Simulation summary

W₃S₅Se (Cm, no. 8), under biaxial strain of +3% in the (001) plane by GFN1-xTB (tight binding) => volume 18.0 Å^3/atom
tetragonal rutile tin dioxide by r²SCAN+D3(BJ)-ATM => volume 12.0 Å^3/atom; vs lab value: volume 11.91 Å³/atom (diffraction)
HfVNb2N4 (P2/m) by PBE => volume 10.5 Å^3/atom
Mo3ReS4Te4 (Pm), +2.4% biaxial strain in the (001) plane, other dimensions held by r²SCAN+D3(BJ) => density of electronic states g(E) within roughly 0.4 eV on either side of the Fermi level 0.344 states/eV per atom, total energy per atom referenced to zero strain 16.02 meV atom⁻¹, average in-plane stress (σ_xx + σ_yy)/2 (tensile > 0) 4.795 GPa
Zn₅SSe₂Te₂ (Imm2, no. 44), under uniaxial strain of -2.4% in the [100] direction by PBEsol => calculated direct band gap 0.853 eV
Au₂Cu₂BiSb (I4mm, no. 107) by PBEsol => volume 18.9 Å^3/atom
ordered MgS₀.₅Te₀.₅ (P3m1, no. 156) by PBEsol => polycrystalline shear modulus in the Voigt-Reuss-Hill approximation 13.76 GPa, modulus of elasticity (Hill average) 37.37 GPa, elastic stiffness coefficient c11 64.95 GPa, elastic stiffness coefficient c12 36.16 GPa, elastic stiffness coefficient c13 31.77 GPa
GeSc₄Te₇ (P3̄m1, no. 164) by rev-vdW-DF2 => heat of formation -1.01 eV atom⁻¹
InGa₃Al₃As₇ (Cm, no. 8), lattice fixed to that of InGa₃Al₃P₇ by HSE06@PBE => calculated direct band gap 1.940 eV
2H-silicon carbide by r2SCAN (remark: doubtful: it includes the strain energy of another functional's geometry) => energy per atom referenced to the P3m1 structure 2.96 meV atom⁻¹
Pd₂Ge (P6₃/mmc, no. 194) by SevenNet-0 (machine-learned potential) => volume 15.3 Å^3/atom
HfNbCN (P6̄m2, no. 187) by r2SCAN (remark: doubtful: it includes the strain energy of another functional's geometry) => heat of formation -1.10 eV atom⁻¹